When LaYW$_{2}$N$_{6}$ in Amm2 is calculated with optB88-vdW, the formation energy per atom is -1.28 eV atom⁻¹.

We ran r2SCAN+D3(BJ)-ATM on MgGeBi$_{2}$ in I$\bar{4}$2d and found that its formation energy per atom is 0.06 eV atom⁻¹.

When LiSn in P2/m is calculated with PET-MAD-S 1.6 (machine-learned potential), the formation energy per atom is -0.34 eV atom⁻¹. When LiSn (ζ) is measured, the formation enthalpy is -70.2 kJ/mol.

When Mg6Pd2Ga in P-3m1 is calculated with r2SCAN+SOC, the formation energy per atom is -0.36 eV atom⁻¹.

When Mo2SSeTe2 in R3m is calculated with r2SCAN+rVV10 (remark: doubtful: it includes the strain energy of another functional's geometry), the formation energy per atom is -0.54 eV atom⁻¹.

We ran PET-OMAD-S+D3(BJ) (machine-learned potential) on CdHg$_{2}$In$_{3}$Sb$_{3}$S$_{3}$ in Cm and found that its formation energy per atom is -0.17 eV atom⁻¹.

We ran optB86b-vdW on Pt3Al in I4/mcm and found that its formation energy per atom is -0.70 eV atom⁻¹. When Pt3Al (P4/mbm) is measured, the formation enthalpy is -0.7255 eV/atom (quoted from the de Boer 1988 and Pretorius 1991 compilations).

When Ca$_{4}$Cl$_{3}$FAt$_{4}$ in I$\bar{4}$2m is calculated with SCAN+rVV10, the formation energy per atom is -2.39 eV atom⁻¹.

When NiRu in P4/mmm is calculated with PET-OMat-S (machine-learned potential), the formation energy per atom is 0.17 eV atom⁻¹.

We ran HSE06 hybrid DFT on SnGe$_{6}$C in R3m and found that its formation energy per atom is 0.28 eV atom⁻¹.

When C$_{2}$SbO$_{3}$ in C2/m is calculated with rVV10 (remark: doubtful: it relaxed to a cell whose proportions differ from the given one's by over 8%), the formation energy per atom is -0.96 eV atom⁻¹.

We ran rVV10 on TaZrS$_{3}$Te in P3m1 and found that its formation energy per atom is -1.09 eV atom⁻¹.

When Cs$_{2}$Rb$_{2}$I$_{3}$Br in Cm is calculated with r2SCAN meta-GGA, the formation energy per atom is -1.90 eV atom⁻¹.

We ran r2SCAN meta-GGA on AuInTe2 in R3m and found that its formation energy per atom is -0.27 eV atom⁻¹.

When ScCo$_{2}$Al in Fm$\bar{3}$m is calculated with GGA-PBEsol, the formation energy per atom is -0.53 eV atom⁻¹.

We ran r2SCAN meta-GGA on CsBeBr$_{3}$ in C2/m and found that its formation energy per atom is -1.69 eV atom⁻¹.

When stannite CuZn$_{2}$InS$_{4}$ is calculated with r2SCAN+D3(BJ), the formation energy per atom is -0.86 eV atom⁻¹.

When Ta$_{2}$Nb$_{3}$V in R$\bar{3}$m is calculated with GGA-PBEsol, the formation energy per atom is 0.09 eV atom⁻¹.

When SrMgPt$_{2}$Si$_{2}$ in P$\bar{3}$m1 is calculated with vdW-DF-cx, the formation energy per atom is -0.87 eV atom⁻¹.

When Hf$_{2}$NiAu in P4mm is calculated with HSE06 hybrid DFT (remark: doubtful: it includes the strain energy of another functional's geometry), the formation energy per atom is -0.40 eV atom⁻¹.

We ran DFT-LDA on BaAu$_{2}$SiSe$_{4}$ in I222 (remark: doubtful: it relaxed to a cell whose proportions differ from the given one's by over 8%) and found that its formation energy per atom is -0.71 eV atom⁻¹.

When HfZr$_{3}$Ti$_{2}$N$_{6}$ in P$\bar{3}$m1 is calculated with r2SCAN meta-GGA, the formation energy per atom is -1.90 eV atom⁻¹.

When NbPd$_{4}$ in I4/m is calculated with r2SCAN meta-GGA, the formation energy per atom is -0.37 eV atom⁻¹.

We ran HSE06 hybrid DFT on CsPbI$_{3}$ (cesium lead iodide) in Cmcm and found that its formation energy per atom is -1.21 eV atom⁻¹. In experiments on CsPbI3 (Pnma), the formation enthalpy is -538.9 kJ/mol (solution calorimetry in DMSO).